DFT results

SrMoF6 in C2/m, (100) biaxial strain, ε = +0.75% by PBEsol => atomic volume 14 Å^3/atom
ZnIn2Te4 in P-42m by DD-r²SCANH => calculated direct gap E_g,dir 1.648 eV [lab value: ZnIn2Te4 (phase not stated): smallest direct gap = 1.87 eV (300 K, unpolarized reflection)]
MgAg2SnS4 in P-42m by r²SCAN => hole effective mass m_h* harmonically averaged over directions 0.483 m_e
wurtzite cadmium(II) sulfide, under 3 GPa by PBEsol => atomic volume 24 Å^3/atom [lab value: CdS (P63mc) at ambient pressure: volume = 25.12 Å³/atom (diffraction)]
Ti3MoC2N2 in P4mm by HSE06 => calculated band gap 0.0 eV
TiW2MoSi8 in Pmmm by r²SCAN+D3(BJ) => enthalpy of formation -0.4 eV per atom
MnCoNi10 in C2/m by MACE-MPA-0 (machine-learned potential) => atomic volume 11 Å^3/atom
LaYO3 in P3m1, -0.75% biaxial strain in the (0001) plane by PET-OMat-S (machine-learned potential) => E_strained − E_unstrained 1.302 meV per atom, mean biaxial stress (tension positive) -1.869 GPa
CdCuOS in P4/nmm, under biaxial strain of +1.5% in the (100) plane, other dimensions fixed by HSE06 => lowest zone-centre optic mode frequency (negative when imaginary) -66.57 cm⁻¹
SnGe4Se4Te in R3m, (0001) biaxial strain, ε = -1.5% by LDA (remark: doubtful: it relaxed to a cell whose proportions differ from the given one's by over 8%) => E_strained − E_unstrained 3.466 meV per atom, mean biaxial stress (tension positive) -1.611 GPa
BaSrBi2S5 in Cm, [100]–[010] shear strain: +1.2% by PBEsol (remark: without LO-TO splitting) => ω_max(Γ) 271 cm⁻¹
Ca3SnF2 in Cmcm by r²SCAN+D3(BJ) => lowest zone-centre optic mode frequency (negative when imaginary) 49.58 cm⁻¹
MgSr2Zn in P4/mmm by MACE-MPA-0 (machine-learned potential) => lowest zone-centre optic mode frequency (negative when imaginary) 69.40 cm⁻¹
Sb3AlN3P in P3m1 by HSE06 (remark: without LO-TO splitting) => ω_max(Γ) 660 cm⁻¹
Cr3Si-type V3Pt, (001) biaxial strain, ε = +0.8% by MEAM (force field) (remark: without LO-TO splitting) => ω_max(Γ) 265 cm⁻¹
Ti3C2N in I4/mmm by SCAN => calculated band gap 0.0 eV
InAuNiSn in P3m1, +1.5% biaxial strain in the (11-20) plane by r²SCAN => unit-cell edge length a 4.179 Å, lattice parameter c 5.316 Å, mass density 10.29 g/cm3, average nearest-neighbor distance 2.637 Å, min. In–1NN distance 2.663 Å, longest In bond length in the first coordination shell 2.827 Å
AgHI2 in I4/mcm by r²SCAN+D4 (remark: doubtful) => hole effective mass m_h* harmonically averaged over directions 1.189 m_e
Na3Sr3AsSb2 in P-62m, lattice parameters set to Na3Ba3AsSb2 values by PET-OMat-S (machine-learned potential) => lowest zone-centre optic mode frequency (negative when imaginary) 58.25 cm⁻¹
Na2H2SSe in Pm by WC => conduction-band effective mass 0.30 m_e
BaRaPd2O6 in P3m1 by MS1 => calculated band gap 2.3 eV
NaLiCuPS4 in I-4 by PBEsol => calculated direct gap E_g,dir 2.024 eV
Ti4GeSi7 in P4mm by LDA => D(E) averaged from about 0.4 eV below to about 0.4 eV above E_F 0.813 states/eV per atom
Ba2BiI in R-3m by SG4 => bulk modulus B 21 GPa